orthorhombic LaZn₄ in Cmcm, +5.4% shear, axes [001] and [100]; DFT-r2SCAN; average nearest-neighbor distance ⟨d_NN⟩: 2.645 Å; shortest center-to-vertex distance in the Zn coordination polyhedron: 2.478 Å; maximum distance from Zn to its first-shell neighbors: 3.019 Å
tetragonal FeGa₂Nb₂ in P4/mbm; r2SCAN+SOC; density of states within about 0.2 eV of the Fermi energy: 0.445 states/eV per atom; highest spin magnetic moment among all atomic sites: 2.856 μB; magnitude of the largest atomic orbital magnetic moment: 0.083 μB
ZrSeS in P-4m2; SCAN0; computed bandgap energy: 1.6 eV; vs experimental value: ZrSeS (alloy, P-3m1): band gap 1.32 eV (optical absorption)
Na3PS4 in Pmn21; DFT-HSE06; computed bandgap energy: 4.1 eV; vs experimental value: Na3PS4 (P-421c): band gap 4.05 eV (powder, UV-vis diffuse reflectance)
orthorhombic CaCl₈MgSr₂ in Pmmm; DFT-r2SCAN; cell volume per atom: 29 Å^3/atom
orthorhombic FeGa₂ in Fddd, lattice fixed to that of FeAl₂; DFT-PBEsol; average nearest-neighbor distance ⟨d_NN⟩: 2.490 Å; avg. NN distance at the Ga site (10 neighbors): 2.571 Å
trigonal C₂NbZr in P-3m1; PET-OMat-S (machine-learned potential); lowest ω_opt(Γ) (< 0 if imaginary): 93.56 cm-1
orthorhombic CO₂ in Pbcn, at 8 gigapascals; HSE06+D3; computed bandgap energy: 8.8 eV